First-principles data

## (100)-oriented orthorhombic ZnGa3ON3 surface [Pmn21, orthorhombic]
r²SCAN results
surface energy: 1.8 J m⁻²

## tetragonal MgBeSn2P4 [I-4, tetragonal]
B3LYP results
remark: without LO-TO splitting
highest optical phonon frequency at Γ: 497 1/cm

## monoclinic Ba4SiBr4 [C2/m, monoclinic]
a calculation of effective masses (r2SCAN on HSE06's structure, without spin-orbit coupling) results
absolute CBM offset between spin channels: 0.00 eV
interband spacing to the next-higher band at the electron band edge: 0.85 eV
minimum splitting between the top two valence bands near the VBM: 0.28 eV
effective hole mass mh* along the direction of smallest mass: 0.60 mₑ
magnitude of the exchange splitting of the valence band edge: 0.00 eV
separation ΔE between the top valence band and the next lower band at the hole band edge: 0.41 eV

## hexagonal Li4SrAl [P6/mmm, hexagonal]
r2SCAN with the coupling to phonons results
r2SCAN Sommerfeld coefficient: 12.07 mJ/(mol K²)

## orthorhombic SrZn2O3 [Immm, orthorhombic]
ensemble Monte Carlo (on r2SCAN's valleys corrected by HSE06) results
remark: still rising where the simulation ends
peak drift velocity vp of electrons: 2.13 10⁷ cm/s

## D023 zirconium trialuminide, species: O2
r²SCAN results
exothermicity of the O2 uptake reaction: 10.65 eV per molecule
first-step O2 uptake by mass: 13.9 %

## Cs5Te3 [I4/m]
r²SCAN results
net spin moment: 0.0 μ_B/atom

## rhombohedral Ba3SrMg2Te2O12 [R3m, rhombohedral]
r²SCAN results
remark: without LO-TO splitting
highest optical phonon frequency at Γ: 753 1/cm

## Y2MnFeO6 [P21/c], start: r²SCAN+U
DFT (r2SCAN+U) results
energy gap Eg of the r²SCAN+U calculation used as input to G₀W₀: 1.08 eV

## SnP2Se3S3 [R3]
r2SCAN+rVV10 results
crystal density: 3.87 g/cm³
energy above the convex hull of competing phases: 8 meV/atom
cohesive energy Ec: 3.39 eV per atom

## trigonal SrCrTeO6 [P312, trigonal]
r²SCAN results
calculated electronic band gap: 0.9 eV

## hexagonal copper(I) chromite [P63/mmc, hexagonal]
r2SCAN+U results
maximum on-site magnetic moment: 2.44 μ_B
magnetisation μ0M: 0.00 T
energetic preference for ferromagnetism over the lowest-lying alternative ordering: -7 meV per magnetic atom
experimental value: CuCrO2 (R-3m): ordered moment 2.8 μB (single crystal, for Cr, 5 K, neutron diffraction)